Crystal & Space group & Case & Functional & Theoretical band-gap energy [eV] & expt. \\
\hline
caesium silver antimony iodide & P4/mmm & at 6 GPa & DFT-HSE06 & 0.00 & - \\
hexagonal chromium disilicide & - & at 3 GPa & DFT-r2SCAN & 0.58 & CrSi2 (P6222) at ambient pressure: band gap = 0.3 eV (approximate value) \\
CaPd5 & P6/mmm & +2.25% shear strain between [11-20] and [0001] & DFT-PBE & 0.00 & - \\
GaInN$_{4}$Sc$_{2}$ & P$\bar{4}$2m & - & HSEsol & 2.56 & - \\
CsCl-type caesium iodide & - & -2.4% biaxial strain in the (110) plane & GW (G₀W₀@LDA) & 5.49 & unstrained CsI (Pm-3m): band gap = 6.14 eV (9 K, three-photon spectroscopy) \\
Al$_{7}$N$_{8}$Y & P4/mmm & at 3 GPa & DFT-r2SCAN & 0.73 & - \\
CdTe$_{2}$Zn & P3m1 & - & vdW-DF-cx & 0.80 & - \\
CoNiPt$_{2}$ & Pmmm & -3% biaxial strain in the (001) plane & AM05 & 0.00 & - \\
Mg4Zn3O7 & R-3m & +2.4% biaxial strain in the (0001) plane, other dimensions held & DFT-r2SCAN & 2.48 & - \\
CaMgO$_{2}$ & Pmn2$_{1}$ & - & DFT-HSE06 & 4.58 & - \\
CdPbSSe & P3m1 & +1% uniaxial strain along [11-20] & DFT-PBEsol & 0.48 & - \\
RbKO8Br2 & R3m & - & DFT (LDA) & 2.34 & - \\
Al6PAs2Sb3 & Pm & - & DFT-PBE & 0.60 & - \\
Rh6PtNi & P-6m2 & - & BLYP & 0.00 & - \\
GeSi$_{3}$ & C2 & -4.5% biaxial strain in the (001) plane & GFN1-xTB (tight binding) & 0.00 & - \\
InPtSn & I$\bar{4}$m2 & - & WC & 0.00 & - \\
Hf3Sn3N8 & R-3m & +2% biaxial strain in the (11-20) plane, other dimensions held & r2SCAN+rVV10 & 0.37 & - \\
Al$_{2}$B$_{6}$Cu & C2/m & -3.6% biaxial strain in the (001) plane, other dimensions held & DFT-PBEsol & 0.00 & - \\
KLaHf2O6 & Fm-3m & - & HSEsol & 4.50 & - \\
Al$_{2}$GaN$_{4}$Y & Cm & on the lattice of InGaAl2N4 & AM05 & 2.41 & - \\
GaAl3As4 & Amm2 & +3% uniaxial strain along [100], other dimensions held & r2SCAN+D3(BJ)-ATM & 1.31 & unstrained Ga0.25Al0.75As (alloy, F-43m): band gap = 2.0 eV (300 K, indirect, Schottky barrier photoresponse) \\
Pt$_{4}$S$_{3}$Se$_{5}$ & P3m1 & +2.4% biaxial strain in the (0001) plane, other dimensions held & r2SCAN+D3(BJ) & 0.17 & - \\
2H-CuAlO2 & P63/mmc & at 4 GPa & HSEsol & 3.59 & - \\
Ba3Ti2SnO9 & Cmmm & -1.2% uniaxial strain along [100] & optB88-vdW & 2.34 & - \\